First-principles data

| formula | space group | system | method | remark | result | measured |
|---|---|---|---|---|---|---|
| Ba$_{2}$Ga | I4/mmm, tetragonal | - | HSE06 | without LO-TO splitting | highest zone-center phonon 103 cm-1 | - |
| 1T-SnSe2 | P-3m1 | - | PET-OMat-S+D3(BJ) (machine-learned potential) | - | lowest optical phonon at the zone centre (negative if imaginary) 118.5 cm⁻¹; mean lattice thermal conductivity at 300 K 5.867 W/(m K); lattice thermal conductivity across the c axis at 300 K 8.337 W/(m K); lattice thermal conductivity along the c axis at 300 K 0.927 W/(m K); mean lattice thermal conductivity at 300 K with a single isotope of each element 5.970 W/(m K) | thermal conductivity 0.9 W/(m K) (single crystal, along c, 300 K, laser flash), thermal conductivity 6.9 W/(m K) (single crystal, in the basal plane, 300 K, laser flash) |
| K2NiF4-type Ca2SiO4 | I4/mmm | +0.8% uniaxial strain along [110] | PBEsol | - | volume 10.6 Å³/atom | unstrained Ca2SiO4 (P21/c): volume 12.32 Å³/atom (diffraction) |
| Na2HgSiS2Se2 | Fmm2 | - | PET-MAD-S 1.6+D3(BJ) (machine-learned potential) | without LO-TO splitting | highest zone-center phonon 498 cm-1 | - |
| CuFeSb | P4/nmm, tetragonal | - | HSE06 | - | volume 16.4 Å³/atom | - |
| hexagonal diamond Si | P63/mmc | -0.5% uniaxial strain along [0001] | PET-MAD-S 1.6 (machine-learned potential) | - | volume 20.1 Å³/atom | unstrained Si (Fd-3m): volume 20.02 Å³/atom (298 K, diffraction) |
| cubic BaF2 | Fm-3m | -3% biaxial strain in the (001) plane | PBEsol | without LO-TO splitting | highest zone-center phonon 265 cm-1 | unstrained BaF2 (fluorite, Fm-3m): highest zone-centre phonon 240.9 cm⁻¹ (single crystal, 300 K, Raman spectroscopy) |
| SrCaSbI | R3m, rhombohedral | - | HSE06 | - | computed smallest direct gap 2.142 eV; hole mass (harmonic mean over directions) 0.514 m_e | - |
| SiP | R3m, rhombohedral | +2% uniaxial strain along [1-100] | rev-vdW-DF2 | - | lattice constant a 3.579 Å; lattice constant c 22.62 Å; density 2.372 g/cm³; mean distance to the nearest neighbour 2.284 Å; shortest distance from Si to its first shell of neighbours 2.284 Å; longest distance from Si to its first shell of neighbours 2.371 Å | unstrained SiP (Cmc21): density 2.4 g/cm³ (powder) |
| CdTlAs$_{3}$O$_{6}$ | R3, rhombohedral | - | PBEsol | - | computed smallest direct gap 2.765 eV | - |
| SrZnC$_{2}$N$_{4}$ | Cmcm, orthorhombic | - | SevenNet-0 (machine-learned potential) | - | bulk modulus 60 GPa | - |
| Rb$_{2}$Li$_{2}$CaZnSe$_{4}$ | C222, orthorhombic | +2.25% shear strain between [010] and [001] | r²SCAN | without LO-TO splitting | highest zone-center phonon 400 cm-1 | - |
| InAl$_{5}$P$_{6}$ | C222, orthorhombic | on the lattice of InAl5As6 | r²SCAN | - | mean distance to the nearest neighbour 2.472 Å; mean distance from the P site to its 4 nearest neighbours 2.488 Å | - |
| SnGeO$_{4}$ | Cmmm, orthorhombic | +1.5% biaxial strain in the (001) plane | evGW@r2SCAN | - | computed band gap 3.50 eV | - |
| HfTiN$_{2}$S | I4mm, tetragonal | -1% biaxial strain in the (001) plane | LDA | - | volume 17.4 Å³/atom | - |
| BaCdS$_{2}$ | R$\bar{3}$m, rhombohedral | - | HSE06 | doubtful: two programs disagree under PBEsol | lattice constant c 22.85 Å | - |